Simulation summary

## AgCuNiAl (F-43m)
LDA results
average volume per atom: 12.6 Å³ per atom

## A-type praseodymium(III) oxide, under uniaxial strain of -1.5% in the [1-100] direction
SevenNet-l3i5 (machine-learned potential) results
average volume per atom: 16.1 Å³ per atom
measured: unstrained Pr2O3 (P321): volume 15.40 Å³/atom (diffraction)

## Ge2C (P-3m1)
PBE results
average volume per atom: 15.8 Å³ per atom

## Co2NiSi6 (P-3m1), pressure: 2 GPa
PBEsol results
average volume per atom: 12.5 Å³ per atom

## Ca3PBi (P-6m2)
r2SCAN results
average volume per atom: 36.5 Å³ per atom

## La2GaScO6 (P4/mmm)
MACE-MPA-0 (machine-learned potential) results
average volume per atom: 12.7 Å³ per atom

## SnSi4CGe4 (R3m), at 9 GPa
PBE results
average volume per atom: 19.1 Å³ per atom

## MnTiO4 (Cmmm), (100) biaxial strain, ε = +0.8%
LDA results
average volume per atom: 9.6 Å³ per atom

## LuPb2VO6 (P4/mmm)
PBEsol results
average volume per atom: 13.3 Å³ per atom

## B8NAs4Sb3 (P3m1)
PET-OMat-S (machine-learned potential) results
average volume per atom: 14.8 Å³ per atom

## titanium (Im-3m)
GFN1-xTB (tight binding) results
average volume per atom: 17.7 Å³ per atom
measured: volume 17.68 Å³/atom (298 K, diffraction)

## MgCoO2 (P2_1/m)
PBE+U results
average volume per atom: 9.7 Å³ per atom

## Zn3Ge2 (P4/mbm)
MACE-MPA-0 (machine-learned potential) results
average volume per atom: 17.9 Å³ per atom

## indium monosulfide (P6_3/mmc)
PET-OMat-S (machine-learned potential) results
average volume per atom: 23.5 Å³ per atom
measured: InS (Pnnm): volume 23.29 Å³/atom (diffraction)

## AlBP2 (P3m1)
rev-vdW-DF2 results
average volume per atom: 15.2 Å³ per atom

## YScSi2O7 (C2)
r2SCAN results
average volume per atom: 12.2 Å³ per atom

## TiCu (P-6m2), (0001) biaxial strain, ε = -0.8%
LDA results
average volume per atom: 13.0 Å³ per atom
measured: unstrained TiCu (P4/mmm): volume 14.08 Å³/atom (diffraction)

## PtS2 (P-3m1)
GFN1-xTB (tight binding) results
average volume per atom: 16.1 Å³ per atom
measured: volume 18.26 Å³/atom (diffraction)

## TiVO4 (Cmmm), (100) biaxial strain, ε = +1.2%
PBEsol results
average volume per atom: 10.2 Å³ per atom

## Fe2NiPtB4 (Pm)
MACE-MPA-0 (machine-learned potential) results
average volume per atom: 8.7 Å³ per atom

## Zr2Si3C3Sn2 (P3m1)
r2SCAN results
average volume per atom: 16.5 Å³ per atom

## Cs4PbNi3F12 (R-3m)
PBE+U results
average volume per atom: 18.6 Å³ per atom

## HfN (P-6m2)
MS2 results
average volume per atom: 11.7 Å³ per atom
measured: HfN (Fm-3m): volume 11.53 Å³/atom (diffraction)

## β-palladium hydride, (001) biaxial strain, ε = -0.8%
r2SCAN results
average volume per atom: 8.6 Å³ per atom
measured: unstrained PdH (Fm-3m): volume 8.52 Å³/atom (diffraction)